Computed values

When cubic CsO$_4$Cl is calculated with PBE, the enthalpy of formation is -0.66 eV atom⁻¹. As measured, CsO4Cl (Pnma) has a formation enthalpy of -443.1 kJ/mol (298.15 K, evaluated thermochemical table). We ran PBEsol on TaNbC$_2$ [P4/mmm] (remark: doubtful: it includes the strain energy of another functional's geometry) and found that its enthalpy of formation is -0.70 eV atom⁻¹. We ran PW91 on RuPb2 [P42/mnm] (remark: doubtful: it includes the strain energy of another functional's geometry) and found that its enthalpy of formation is 0.26 eV atom⁻¹. We ran r2SCAN on CsSeO$_4$ [I4$_1$/amd] and found that its enthalpy of formation is -0.88 eV atom⁻¹. We ran PBEsol on AlGa$_3$N$_4$ [Pm] and found that its enthalpy of formation is -0.83 eV atom⁻¹. We ran AM05 on MgAuY [P$\bar{6}$2m] (remark: doubtful: it includes the strain energy of another functional's geometry) and found that its enthalpy of formation is -0.41 eV atom⁻¹. We ran PET-OMAD-S (machine-learned potential) on NbV2As [Ama2] and found that its enthalpy of formation is -0.40 eV atom⁻¹. We ran r2SCAN on VTaSc$_2$O$_8$ [I$\bar{4}$] and found that its enthalpy of formation is -3.27 eV atom⁻¹.